Calculated properties

We ran DFT-PBE on GeSi3O8 (space group P3) (-0.5% biaxial strain in the (0001) plane) and found that its CBM effective mass is 0.63 m0.

When FeCoPtNi (space group Pmmm) is calculated with DFT-PBE (remark: doubtful: it includes the strain energy of another functional's geometry), the formation energy from the elements is -0.12 eV per atom.

We ran DFT (LDA) on Pb2ZrTiO6 (space group Pmm2) (remark: without LO-TO splitting) and found that its top zone-centre optical mode is 741 cm-1.

We ran DFT-PBEsol on Ni (space group Fm-3m) and found that its unit-cell parameter a is 3.463 angstrom, its density is 9.388 g/cm^3 and its average distance from each atom to its closest neighbor is 2.449 angstrom. In experiments on Ni (Fm-3m), a = 3.52 Å and the density is 8.9 g/cm³ (fibre).

When ordered In0.5Ga0.5N (space group P4/mmm, no. 123) (in the unit cell of InScN2) is calculated with LAK (remark: doubtful), the D(E) averaged from about 0.2 eV below to about 0.2 eV above E_F is 0.081 states/eV per atom.

When AgKBr2 (space group P4/mmm) is calculated with DFT-PBE, the calculated minimum direct energy gap is 0.846 eV.

We ran PET-OMat-S (machine-learned potential) on TiVCo2Si2 (space group Pmc2_1, no. 26) and found that its Voigt–Reuss–Hill shear modulus is 96.92 GPa and its Young's modulus (Voigt–Reuss–Hill average) is 248.2 GPa.

We ran r2SCAN+D3(BJ) on beta-mercurous molybdate (space group P2_1/c, no. 14) (uniaxial [001] strain of +0.8%) and found that its unit-cell parameter a is 5.148 angstrom, its lattice constant b is 8.950 angstrom, its c lattice constant is 10.92 angstrom, its density is 7.549 g/cm^3, its average distance from each atom to its closest neighbor is 1.891 angstrom and its shortest bond length from Hg to its first coordination sphere is 2.174 angstrom. When Hg2MoO4 (P21/c) is measured, a = 5.113, b = 9.018, c = 10.86 Å (diffraction, on the paper's own axes).

We ran DFT (LDA) on ordered MoSe1.5Te0.5 (space group P3m1, no. 156) (remark: doubtful: it includes the strain energy of another functional's geometry) and found that its formation energy from the elements is -0.60 eV per atom.

We ran rigid-ion Morse (force field) on cubic barium stannate (space group Pm-3m, no. 221) (uniaxial [110] strain of -0.75%) and found that its energy relative to the unstrained structure is 0.586 meV per atom and its σ (uniaxial, tension positive) is -1.788 GPa.

We ran revPBE on MnVAs2Br2 (space group Pm, no. 6) and found that its magnetization M is 0.67 μB/atom.

When CoNiSi4 (space group R-3m, no. 166) (-2.4% (0001) biaxial strain) is calculated with DFT-PBE, the atomic volume is 12.8 Å3/atom.